SevenNet-l3i5 (machine-learned potential) gives TiLu<sub>2</sub>O<sub>5</sub> [C2/c] a formation enthalpy of -3.4 eV per atom.

r²SCAN predicts that CuCrNb<sub>2</sub> [Fm-3m] has a formation enthalpy of 0.2 eV per atom.

HSE06 predicts that AuMg<sub>2</sub>N [R3m] (remark: doubtful: it includes the strain energy of another functional's geometry) has a formation enthalpy of -0.6 eV per atom.

PET-OMat-S (machine-learned potential) gives YAgS<sub>2</sub> [I4<sub>1</sub>/amd] a formation enthalpy of -1.3 eV per atom.

SevenNet-l3i5 (machine-learned potential) gives Cd5SSe3Te [R3m] a formation enthalpy of -0.4 eV per atom.

r²SCAN predicts that In2PAs [R3m] has a formation enthalpy of -0.4 eV per atom.

SevenNet-0+D3(BJ) (machine-learned potential) gives TaAlPb<sub>2</sub>O<sub>6</sub> [Fm-3m] a formation enthalpy of -2.3 eV per atom.

r²SCAN predicts that Pb<sub>4</sub>CGe<sub>3</sub> [P-4m2] has a formation enthalpy of 0.6 eV per atom.

optB88-vdW gives CdLi<sub>2</sub>GeBr<sub>6</sub> [R3] a formation enthalpy of -1.3 eV per atom.

PBEsol predicts that Ga<sub>2</sub>Cd<sub>2</sub>O<sub>5</sub> [R3m] has a formation enthalpy of -1.4 eV per atom.

optB86b-vdW predicts that Sn<sub>4</sub>GaZnRu<sub>6</sub> [P6/mmm] (remark: doubtful: it includes the strain energy of another functional's geometry) has a formation enthalpy of 0.1 eV per atom.

HSE06 predicts that CuNaBa<sub>4</sub>O<sub>6</sub> [C2/m] has a formation enthalpy of -2.0 eV per atom.

r²SCAN gives GaSn<sub>2</sub>La<sub>3</sub> [P-3m1] a formation enthalpy of -0.7 eV per atom.

RPA@r2SCAN predicts that TaTi<sub>2</sub>Ge [Fm-3m] has a formation enthalpy of -0.2 eV per atom.

As measured, HfCo (Pm-3m) has a formation enthalpy of -85.7 kJ/mol, or -0.444 eV per atom (by direct synthesis calorimetry). HSE06 predicts that B2 HfCo [Pm-3m] (remark: not the ground state) has a formation enthalpy of -0.6 eV per atom.

LDA predicts that LaCN2I [P21/m] (remark: doubtful: it includes the strain energy of another functional's geometry) has a formation enthalpy of -1.2 eV per atom.

MACE-MPA-0 (machine-learned potential) predicts that In<sub>5</sub>P<sub>4</sub>Sb [R3m] has a formation enthalpy of -0.2 eV per atom.

r²SCAN gives RuCrZrTa [P4mm] a formation enthalpy of -0.2 eV per atom.

PET-OMAD-S (machine-learned potential) predicts that HgZn<sub>2</sub>CdSe<sub>3</sub>Te [Cm] has a formation enthalpy of -0.4 eV per atom.

r2SCAN+SOC gives RhRuMoSi [I4/mmm] a formation enthalpy of -0.5 eV per atom.

WC predicts that ZnAu<sub>2</sub>Ba<sub>2</sub> [Immm] (remark: doubtful: it includes the strain energy of another functional's geometry) has a formation enthalpy of -0.5 eV per atom.

optB88-vdW gives TaRb<sub>2</sub>CsTe<sub>4</sub> [I-42m] a formation enthalpy of -0.9 eV per atom.

RPA@r2SCAN gives ZnN<sub>2</sub> [P6/mmm] (remark: doubtful: it includes the strain energy of another functional's geometry) a formation enthalpy of 0.3 eV per atom.

r2SCAN+SOC predicts that ZnCd<sub>5</sub>Se<sub>2</sub>Te<sub>4</sub> [P3m1] has a formation enthalpy of -0.6 eV per atom.

r²SCAN gives TaGdSbO [P4/nmm] a formation enthalpy of -1.8 eV per atom.

HSE06+D3(BJ) predicts that SnInTe<sub>3</sub> [P-31m] has a formation enthalpy of -0.2 eV per atom.

r²SCAN gives RhW [P4/mmm] a formation enthalpy of -0.2 eV per atom.

r²SCAN predicts that NiHfTi<sub>2</sub> [P4/mmm] has a formation enthalpy of -0.2 eV per atom.

MACE-MPA-0 (machine-learned potential) predicts that Sn<sub>2</sub>Pb<sub>2</sub>SeS<sub>2</sub>Te [Cm] has a formation enthalpy of -0.4 eV per atom.

r2SCAN+SOC predicts that AgLi<sub>2</sub>NaI<sub>4</sub> [I-42m] has a formation enthalpy of -1.2 eV per atom.

LDA gives L10 PdNi (remark: doubtful: it includes the strain energy of another functional's geometry) a formation enthalpy of 0.1 eV per atom.

HSE06 gives GaLiSeS [I2<sub>1</sub>2<sub>1</sub>2<sub>1</sub>] a formation enthalpy of -1.1 eV per atom.